- tetragonal Na3VO4 (sodium vanadium oxide) in I-42m: DFT (r2SCAN) average volume per atom 14.7 Å^3/atom
- face-centered cubic Mo: AM05 average volume per atom 15.5 Å^3/atom; vs observed: Mo (Im-3m): volume = 15.57 Å³/atom (diffraction)
- cubic La2TiCoO6 (lanthanum titanium cobalt oxide) in Fm-3m: SevenNet-l3i5 (machine-learned potential) average volume per atom 12.3 Å^3/atom
- Nb2CN in P4/mmm, +1.5% uniaxial strain along [100]: DFT (PBE) average volume per atom 11.1 Å^3/atom
- CuPt-ordered In2PAs in R3m, -0.5% uniaxial strain along [0001]: GFN1-xTB (tight binding) average volume per atom 27.2 Å^3/atom
- orthorhombic Zr2O3S in Pmm2: DFT (PBE) average volume per atom 16.9 Å^3/atom
- GeSi4 in R-3m: DFT-LDA average volume per atom 20.0 Å^3/atom
- orthorhombic PtPdSnSi (platinum palladium tin silicide) in Pmc21, (010) in-plane biaxial strain of -0.5%: PET-OMat-S (machine-learned potential) average volume per atom 17.9 Å^3/atom
- WCrP2Cl2 in P-6m2, at 1.5 GPa: rev-vdW-DF2 average volume per atom 15.9 Å^3/atom
- cubic BaTiO3 in Pm-3m, (001) in-plane biaxial strain of +2%: DFT-LDA average volume per atom 12.6 Å^3/atom; vs observed: unstrained BaTiO3 (Pm-3m): volume = 12.89 Å³/atom (diffraction)
- tetragonal Li-Cr-Zn compound Li3Cr2Zn3 in P4mm, (001) in-plane biaxial strain of +1.5%: SevenNet-l3i5 (machine-learned potential) (remark: doubtful: it relaxed to a cell whose proportions differ from the given one's by over 8%) average volume per atom 15.4 Å^3/atom
- Sn2SeTe3 in P-6m2: rev-vdW-DF2 average volume per atom 29.8 Å^3/atom
- B2 ZrRu in Pm-3m: DFT (PBE) average volume per atom 17.5 Å^3/atom; vs observed: volume = 17.16 Å³/atom (diffraction)
- trigonal Al2NP in P3m1: RPBE average volume per atom 15.4 Å^3/atom
- Mg2Cd2Zn3O7 in R3m, +2.4% biaxial strain in the (0001) plane: BLYP+D3 average volume per atom 14.2 Å^3/atom
- tetragonal Cs2Sn2Cl3Br3 in P4mm, uniaxial strain ε = +0.8% along [100]: SevenNet-l3i5 (machine-learned potential) average volume per atom 38.5 Å^3/atom